Computed values

Compound & Space group & System & Functional & Remark & Result & expt. \\
\hline
FeSi-type RuGe & - & - & HSE06@PBE & doubtful: the step to a band edge, which was taken from another method's bands, may not hold here & calculated band gap E$_{g}$ 0.21 eV & band gap = 0.15 eV (B20 cubic, ceramic, electrical resistivity) \\
monoclinic Al$_{5}$PAs$_{2}$Sb$_{2}$ & Cm, No. 8 & uniaxially strained by -2.4% along [001] & PBE & - & maximum first-shell bond length around antimony 2.658 Å; average Poisson strain 0.513 % & - \\